Computed values

Ag₂Pd₃S in No. 213, Pd_S (q = 0), 24-atom supercell, elemental reference states; MACE-MPA-0 (machine-learned potential); defect formation enthalpy ΔHf 2.12 eV
IrLuBa₂O₆ in No. 225, Pb_Ir, 1-in-4 replacement; r2SCAN; a-axis length 8.367 Å; average bond length at the dopant site (6 nearest neighbors) 2.112 Å; volume change per atom 3.022 %
Zn₃Mg₄O₇ in No. 139; PBEsol; isotropic shear modulus μ (Hill approximation) 97.35 GPa; Young's modulus (Voigt–Reuss–Hill average) 245.2 GPa; C11 312.1 GPa; C12 76.16 GPa
Be₂LiNaP₂ in No. 164; r2SCAN (remark: without LO-TO splitting); top zone-centre optical mode 675 cm⁻¹
Ga₄CaSrO₈ in No. 44; HSE12; calculated largest Eg near the Fermi energy 5.266 eV; calculated HOMO-LUMO gap 5.266 eV
ScLiAs₂O₇ in No. 5, Hᵢ (q = 0), calculated in a cell of 33 atoms; HSE06; max. displacement of host atoms 0.571 Å
Au₃Na₂KAsP in No. 160; PBEsol (remark: doubtful: the gap is so narrow that the bands may be crossed or inverted); calculated VBM–CBM gap 0.12 eV
WTi₂CaO₈ (100) surface in No. 12, 10.5 Å slab; r2SCAN; electron affinity 4.94 eV
Pt₃Co in No. 139; r2SCAN-L (remark: doubtful: it includes the strain energy of another functional's geometry); formation energy per atom -0.04 eV per atom
MnCa₂Br₆, 2D sheet; HSE12s; electron affinity 2.54 eV
Y166 (YMn₆Sn₆) in No. 191; PBEsol; DOS within ~0.4 eV of EF 0.592 states/eV per atom; spin polarisation in the vicinity of the Fermi level -9.89 %; largest single-site spin moment (m_max) 2.278 Bohr magnetons [expt.: ordered moment 2.25 μB (for Mn, 2 K, neutron diffraction)]
RhNb₂S₆, V_Rh (q = 0) in a sheet, calculated in a cell of 45 atoms; HSE06; DOS within ~0.4 eV of EF 0.246 states/eV per atom
Mn₂₃C₆ in No. 225, Co_Mn (3-fold site), 1-in-23 replacement; MACE-MPA-0 (machine-learned potential); ΔE_sub 0.45 eV
InAlSe2 in P-1; PET-MAD-S 1.6 (machine-learned potential); volume 28.0 Å³ per atom
Ga₅AgCa₆ (010) surface in No. 65, 15.3 Å slab; HSE06; work function φ 3.19 eV
CoRh₂, film, in (0001) orientation,, approximately 13 Å thick, {111} in cubic notation, with iridium replacing the outermost rhodium; PBEsol; work function φ 5.65 eV